According to PET-OMat-S (machine-learned potential), Be₄CdTe₅ in I4̄m2 ([001] axis strained uniaxially by +1.6%) has a lowest zone-center optical phonon frequency (negative if imaginary) of 42.13 cm-1.

At the DFT-PBEsol level, SnSiS₂Se₂ in C2 shows a transverse wave speed cT in a polycrystalline solid of 1.699 km s⁻¹ and a Debye temperature from elastic constants of 188.4 K.

According to DFT-HSE06, Pd10ZnIn in C2/m has an average volume per atom of 15.2 Å3/atom.

According to DFT-r2SCAN, Ba3Mn2O5 in Immm (on the lattice of Ba3Cu2O5) has a magnetic moment of 0.71 μB/atom.

According to DFT-PBEsol, LuScInF₇ in Amm2 (remark: without LO-TO splitting) has a top zone-centre optical mode of 520 cm-1.

At the DFT-PBEsol level, Mo₃C₂ in R3̄c shows a formation energy of -0.15 eV atom⁻¹. Experiment gives Mo3C2 (phase not stated) a formation enthalpy of -0.133 eV/atom.

According to DFT-r2SCAN, SrZrSi₂O₇ in C2 (+2% equibiaxial strain in (001), other strain components zero) has an energy relative to the unstrained structure of 10.36 meV/atom and a mean in-plane stress (negative in compression) of 6.242 GPa.

According to PET-OMAD-S (machine-learned potential), La4Ti3O12 in R-3 (remark: doubtful: this method may have relaxed the cell to another structure than the given one) has an average volume per atom of 12.8 Å3/atom. In experiments on La4Ti3O12 (R-3), the volume is 12.33 Å³/atom (diffraction).

According to TM, MgLaCu₂ in Fm3̄m has a density of states within about 0.2 eV of the Fermi energy of 0.824 states/eV per atom and a Fermi velocity averaged over the Fermi surface of 3.972 10⁵ m/s.

According to HSE06+D3(BJ), Cd2Cl3Br in Pmm2 has a formation energy of -1.23 eV atom⁻¹.

According to MACE-MPA-0 (machine-learned potential), Ba₅Bi₂O₂ in P4/mmm has a formation energy of -1.67 eV atom⁻¹.

According to DFT (LDA), Y₂LaCu in P4mm has an average volume per atom of 25.8 Å3/atom.

At the PET-MAD-S 1.6 (machine-learned potential) level, TiTaMnNi in F-43m (+0.5% biaxial strain in the (001) plane) shows an energy relative to the unstrained structure of 0.041 meV/atom and a mean in-plane stress (negative in compression) of 0.081 GPa.

At the DFT-PBEsol level, Mg2ZrCu4Ge in P4/mmm (remark: without LO-TO splitting) shows a top zone-centre optical mode of 315 cm-1.

According to DFT-PBEsol, Hf2W2N3 in Imm2 (remark: without LO-TO splitting) has a top zone-centre optical mode of 639 cm-1.

According to DFT-PBEsol, AuGaSe₂ in P4₂/m has an orientationally averaged effective hole mass (harmonic average) of 0.620 m_e, a Voigt–Reuss–Hill shear modulus of 5.55 GPa, a Young's modulus (Voigt–Reuss–Hill average) of 13.87 GPa, an elastic stiffness constant C11 of 12.46 GPa and an elastic stiffness constant C12 of 1.75 GPa.

According to DFT-PBEsol, RhPt₅ in C2/m has a bulk modulus B0 of 290 GPa.

At the RPA@r2SCAN level, SrMg2O3 in Immm shows a formation energy of -2.99 eV atom⁻¹.

According to HSEsol, Li₄RaSb₂ in R3̄m (+0.5% (0001) biaxial strain) has an average volume per atom of 25.1 Å3/atom.

According to DFT (LDA), PF₅ in P6₃/mmc (1.5 GPa) has an average volume per atom of 11.0 Å3/atom.

According to PET-OMAD-S (machine-learned potential), MgAuAs in P6₃mc has a lowest zone-center optical phonon frequency (negative if imaginary) of 47.01 cm-1.

At the DFT-r2SCAN level, CsTl₂InBr₄ in P2/m (lattice parameters set to RbTl₂InBr₄ values) (remark: without LO-TO splitting) shows a top zone-centre optical mode of 107 cm-1.

According to HSE06+D3(BJ), 1T-TaS₂ (+1.2% (0001) biaxial strain) (remark: without LO-TO splitting) has a top zone-centre optical mode of 397 cm-1. In experiments on unstrained TaS2 (2H, P63/mmc), the highest zone-centre phonon is 404 cm⁻¹ (single crystal, 300 K, Raman spectroscopy).

At the DFT-HSE06 level, BeMgSi₂As₄ in I4̄2m shows a calculated direct band gap of 1.232 eV and an orientationally averaged effective hole mass (harmonic average) of 0.264 m_e.

At the DFT-HSE06 level, BaNi2P2 in I4/mmm (+1.2% biaxial strain in the (001) plane) shows a density of states within about 0.2 eV of the Fermi energy of 0.450 states/eV per atom, an energy relative to the unstrained structure of 2.987 meV/atom and a mean in-plane stress (negative in compression) of 2.272 GPa.

According to DFT (LDA), KNa2Au3BiSb in R3m has a lowest zone-center optical phonon frequency (negative if imaginary) of 40.79 cm-1.

At the DFT-r2SCAN level, Mg₂GaSi in Amm2 (-2.25% strain along [100], no Poisson relaxation) (remark: without LO-TO splitting) shows a top zone-centre optical mode of 356 cm-1.

According to OFR2, MnPt2Ga in Fm-3m has a density of states within about 0.2 eV of the Fermi energy of 0.479 states/eV per atom, a Fermi velocity averaged over the Fermi surface of 6.681 10⁵ m/s, a spin polarization ratio near the Fermi energy of -14.81 % and a max. atomic spin moment ms of 3.811 μ_B.

According to DFT-PBEsol, BaZrAs₂O₈ in P3̄ has a Voigt–Reuss–Hill shear modulus of 25.49 GPa, a Young's modulus (Voigt–Reuss–Hill average) of 59.01 GPa, an elastic stiffness constant C11 of 54.30 GPa, an elastic stiffness constant C12 of -3.35 GPa and an elastic stiffness constant C13 of 28.63 GPa.

According to evGW0@PBEsol, MgO in P6₃/m has a calculated bandgap of 5.84 eV. In the lab, MgO (Fm-3m) shows a band gap of 7.6 eV.

At the DFT (LDA) level, BaCu₂GeS₄ in P3₁21 (+1.6% (0001) biaxial strain) shows a calculated direct band gap of 0.921 eV. Measurements on unstrained BaCu2GeS4 (P3121) find a band gap of 2.47 eV (powder).

At the MS2 level, ordered Ba₀.₂₅Ca₀.₇₅Te in Pm3̄m shows a formation energy of -1.70 eV atom⁻¹.